First-principles data

When chalcopyrite CuGaS2 ((001)-plane biaxial strain: +1.5%, cell clamped out of plane) is calculated with HSE, the theoretical minimum vertical band gap is 2.019 eV, the energy relative to the unstrained structure is 4.388 meV atom⁻¹ and the average in-plane stress (σ_xx + σ_yy)/2 (tensile > 0) is 2.377 GPa. As measured, unstrained CuGaS2 (chalcopyrite, I-42d) has a band gap of 2.43 eV (300 K). When BeGeN2 (space group I-42d) (+1.6% biaxial strain in the (100) plane, other dimensions held) is calculated with HSE, the theoretical minimum vertical band gap is 4.524 eV. In the lab, unstrained BeGeN2 (Pmc21) shows a band gap of 4.9 eV (powder, diffuse reflectance). We ran M06 on Mg2O3Zn (space group P-6m2) (-1% biaxial strain parallel to (0001)) and found that its theoretical minimum vertical band gap is 4.972 eV. When CuF2Li (space group R-3m) is calculated with HSE, the theoretical minimum vertical band gap is 4.787 eV. When AcO6ScW (space group P312) is calculated with r²SCAN, the theoretical minimum vertical band gap is 3.765 eV. When 4H-SZn (+1.2% strain applied along the [11-20] axis) is calculated with AM05, the theoretical minimum vertical band gap is 2.165 eV. When unstrained SZn (4H, P63mc) is measured, the band gap is 3.85 eV. We ran r²SCAN on NaSSeY (space group Cmm2) (cell parameters taken from YAgSSe) and found that its theoretical minimum vertical band gap is 2.393 eV. We ran HSE on Al2GaP3 (space group Imm2) (at 2 GPa) and found that its theoretical minimum vertical band gap is 2.599 eV. When cubic AsB (space group F-43m) (+2% strain applied along the [001] axis) is calculated with DSH, the theoretical minimum vertical band gap is 4.022 eV. Experimentally, unstrained AsB (zinc blende, F-43m) has a smallest direct gap of 4.12 eV (300 K, spectroscopic ellipsometry). We ran TASK on AlAsGa2P2 (space group I-4m2) (at 1 GPa) and found that its theoretical minimum vertical band gap is 2.345 eV. When As3I4PTe4 (space group P3m1) (+2.4% [1-100] uniaxial strain, lateral dimensions fixed) is calculated with ωB97X, the theoretical minimum vertical band gap is 4.856 eV. We ran HLE17 on baddeleyite-type HfO2 (-1% biaxial strain parallel to (010)) and found that its theoretical minimum vertical band gap is 4.470 eV. In the lab, unstrained HfO2 (monoclinic, P21/c) shows a smallest direct gap of 5.61 eV (powder, 300 K, diffuse reflectance). When BiIn4Sb3 (space group P-43m) is calculated with CAM-B3LYP, the theoretical minimum vertical band gap is 1.611 eV. We ran LDA on Ga2O5Zn2 (space group R3m) and found that its theoretical minimum vertical band gap is 1.292 eV. We ran HSE on O4WZn (space group P2/c) and found that its theoretical minimum vertical band gap is 4.443 eV. We ran revM06 on Al2InP3 (space group P3m1) (+1% biaxial strain parallel to (0001)) and found that its theoretical minimum vertical band gap is 4.067 eV. We ran HSE on InN3Sc2 (space group Pmmm) and found that its theoretical minimum vertical band gap is 1.843 eV. We ran HSE06+D3(BJ) on ordered InSe0.25S0.75 (space group Cm) and found that its theoretical minimum vertical band gap is 1.492 eV, its hole effective mass (harmonic mean over directions) is 0.316 m0, its G_H is 18.38 GPa, its modulus of elasticity (Hill average) is 46.92 GPa and its Voigt-Reuss-Hill Poisson ratio ν_VRH is 0.276. We ran HSE on AlCuS2 (space group P63/mmc) (+2.4% strain applied along the [11-20] axis) and found that its theoretical minimum vertical band gap is 2.728 eV. Experimentally, unstrained AlCuS2 (I-42d) has a band gap of 3.35 eV. When Hg3MgS2Te2 (space group Amm2) (cell parameters taken from CdHg3S2Te2) is calculated with HSE, the theoretical minimum vertical band gap is 0.493 eV. We ran MVS on zincblende MgSe (-2.4% biaxial strain parallel to (111)) and found that its theoretical minimum vertical band gap is 4.032 eV. In the lab, unstrained MgSe (zinc blende, F-43m) shows a band gap of 4.05 eV (300 K). When CsNa2InCl6 (space group R3) is calculated with GGA-PBEsol, the theoretical minimum vertical band gap is 3.613 eV. When 1T-PtS2 (space group P-3m1) is calculated with r²SCAN, the theoretical minimum vertical band gap is 1.143 eV. We ran vdW-DF3-opt1 on As3B3GaP (space group Cm) and found that its theoretical minimum vertical band gap is 0.519 eV.